{"formula": "YLiOSe", "sg": "No. 156", "xc": "MACE-MPA-0 (machine-learned potential)", "E_f [eV/atom]": -2.21}
{"formula": "Sn2PbSeTe2", "sg": "No. 156", "xc": "DFT (LDA)", "single-crystal elastic constant C44 [GPa]": 39.72, "ν_VRH": 0.257, "longitudinal sound speed in the polycrystalline material [km/s]": 3.407, "vt (polycrystal) [km/s]": 1.948, "Debye temperature from elastic constants [K]": 208.9}
{"formula": "CSi2O6", "sg": "C222", "xc": "PBE+U", "average electron effective mass [m_e]": 0.97}
{"formula": "NiAs-type chromium monotelluride", "case": "-3% biaxial strain in the (0001) plane", "xc": "DFT (LDA)", "magnetic moment [μ_B/atom]": 1.70, "measured": "unstrained CrTe (P63/mmc): saturation moment per atom = 1.25 μB"}
{"formula": "Co3Pt2Pd", "sg": "No. 123", "case": "-1.6% uniaxial strain along [110]", "xc": "DFT (PBEsol)", "magnetic moment [μ_B/atom]": 1.10}
{"formula": "NaNbN2", "sg": "R-3m", "case": "+2% biaxial strain in the (0001) plane", "xc": "SCAN", "harmonic mean of the directional hole effective masses [m_e]": 0.306, "energy relative to the unstrained structure [meV per atom]": 12.44, "average in-plane stress (tensile positive) [GPa]": 8.810}
{"formula": "δ′-dititanium nitride", "case": "-0.8% biaxial strain in the (001) plane", "xc": "DFT (PBE)", "atomic volume [A^3/atom]": 12.6, "measured": "unstrained Ti2N (I41/amd): volume = 12.58 Å³/atom (diffraction)"}
{"formula": "Cd2Zn3S4Se", "sg": "No. 160", "xc": "PET-OMAD-S (machine-learned potential)", "lowest zone-center optical phonon frequency (negative if imaginary) [1/cm]": 32.47}
{"formula": "CdHgZnTe3", "sg": "No. 44", "case": "+3% biaxial strain in the (001) plane, other dimensions held", "xc": "CHGNet 0.3.0 (machine-learned potential)", "energy relative to the unstrained structure [meV per atom]": 11.63, "average in-plane stress (tensile positive) [GPa]": 1.771}
{"formula": "Hf4TaC5", "sg": "No. 166", "xc": "PET-OMAD-S (machine-learned potential)", "E_f [eV/atom]": -0.98}
{"formula": "Na2YAgBr6", "sg": "No. 225", "xc": "DFT (r2SCAN)", "calculated density [g cm⁻³]": 3.501, "mean NN distance [Å]": 2.998, "unit cell dimension a [Å]": 11.11, "avg. NN distance at the Na site (12 neighbors) [Å]": 3.927}
{"formula": "AlB5As6", "sg": "No. 38", "case": "at 1 GPa", "xc": "PBE+D3(BJ)", "unit cell dimension a [Å]": 6.783, "length of lattice vector b [Å]": 3.449, "c lattice constant [Å]": 18.33, "calculated density [g cm⁻³]": 4.109, "mean NN distance [Å]": 1.979, "shortest As nearest-neighbour distance [Å]": 1.883}